DFT results

[DFT-PBEsol] B1 YBi (remark: without dispersion, so weakly bound layers or chains may lie too far apart): unit-cell edge length a = 6.239 Å; vs experimental value: a = 6.261 Å
[DFT-PBEsol] rutile TiO2 with 2 Al for Ti and 1 O vacancy in 8 formula units, one quasi-random cell, stress-free, space group Cm, the ideal rutile cell's axes a ≤ b (remark: not checked against measurements): lattice parameter along the a axis = 4.568 Å, unit-cell dimension b = 4.568 Å, length of lattice vector c = 2.936 Å, V_cell/Z = 30.60 Å³, largest departure of a unit-cell angle from 90° = 2.3 deg
[DFT-PBEsol] wz-Ga0.75Sc0.25N with a cation-site Gd concentration of 8.33%, σ = 0, single SQS configuration, Ga32Sc12Gd4N48 (remark: not checked against measurements): cell parameter a = 3.329 Å, unit-cell dimension along the c axis = 5.213 Å
[DFT-r2SCAN] Chevrel phase LiMo6Se8 [R-3]: a (hexagonal axes) = 9.780 Å, hexagonal lattice constant c = 11.372 Å
[DFT-r2SCAN] AlN:Sc (27.1 cat%), layered hexagonal structure with the layers fixed flat, epitaxially strained to the (0001) plane of the wurtzite phase at +1% biaxial strain, single Al35Sc13N48 SQS (remark: not checked against measurements): cell parameter a = 3.264 Å, unit-cell dimension along the c axis = 4.438 Å
[r²SCAN+rVV10] wz-AlN with a cation-site Dy concentration of 4.17%, σ = 0, single SQS configuration, Al46Dy2N48 (remark: not checked against measurements): cell parameter a = 3.133 Å, unit-cell dimension along the c axis = 5.005 Å
[DFT (LDA)] Ruddlesden-Popper phase Sr3Ti2O7 with 4 Pb substituted for Sr in a cell of 2 formula units, lowest arrangement found, stress-free, space group P-1, the ideal Ruddlesden-Popper cell's axes a ≤ b (remark: not checked against measurements; functionals give different space groups): lattice parameter along the a axis = 3.848 Å, unit-cell dimension b = 3.962 Å, length of lattice vector c = 20.224 Å, V_cell/Z = 153.32 Å³, average bond angle at anions shared by neighboring octahedra = 171.2 deg, largest departure of a unit-cell angle from 90° = 6.1 deg
[r²SCAN+rVV10] perovskite-type RbTaO3, stress-free, space group Amm2, pseudocubic axes a ≤ b ≤ c (remark: one mode may be slightly unstable): lattice parameter along the a axis = 4.018 Å, unit-cell dimension b = 4.035 Å, length of lattice vector c = 4.040 Å, V_cell/Z = 65.50 Å³